Calculated properties

Compound & Symmetry & Case & Functional & Result & measured \\
\hline
ZrPb intermetallic & Pnma & - & GGA-PBEsol & V/N 23.7 Å3/atom & - \\
tin cadmium sulfide SnCdS2 & P4/mmm & - & rVV10 & density 5.271 g/cc; average distance from each atom to its closest neighbor 2.852 Å; a-axis length 4.038 Å; unit-cell parameter c 5.703 Å; average distance from the Cd site to its 3 nearest neighbors 2.853 Å & - \\
ordered Zr0.5Hf0.5Si & Pmmm & lattice parameters set to ZrTiSi2 values & DFT-LDA & mean Fermi speed 5.800 10⁵ m/s & - \\
magnesium cadmium manganese telluride MgCd2Mn3Te6 & P4/mmm & under 3 GPa pressure & GGA-PBEsol & V/N 23.5 Å3/atom & - \\
ordered Cd0.5Zn0.5SnO2 & P4mm & under 1.5 GPa pressure & PBE+D3(BJ) & V/N 15.5 Å3/atom & - \\
Ta3VO10 & Pm & -1.6% biaxial strain in the (001) plane & SevenNet-l3i5 (machine-learned potential) & ΔE vs. the undeformed cell 6.497 meV/atom; average of the two in-plane principal stresses (tension taken as positive) -5.232 GPa & - \\
IrS2 & Pnma & - & PBE+D3(BJ) & a-axis length 19.77 Å; b lattice parameter 3.578 Å; unit-cell parameter c 5.616 Å; density 8.573 g/cc; average distance from each atom to its closest neighbor 2.322 Å; min. NN distance for Ir 2.288 Å & a = 19.791, b = 3.567, c = 5.624 Å (diffraction, on the paper's own axes), density 8.43 g/cm³ (300 K) \\
FeO & Fm-3m & started as R-3m & GGA-PBEsol & mean density of states in a window of roughly ±0.2 eV centred on EF 0.654 states/eV per atom; mean Fermi speed 3.127 10⁵ m/s; spin polarisation of the electronic states near the Fermi level -93.15 %; highest spin magnetic moment among all atomic sites 3.604 Bohr magnetons; energy relative to the rock-salt phase 0.00 meV/atom & ordered moment 4.03 μB (for Fe, for the composition Fe₀.₉₉O, at 8 K, by neutron diffraction, on a powder) \\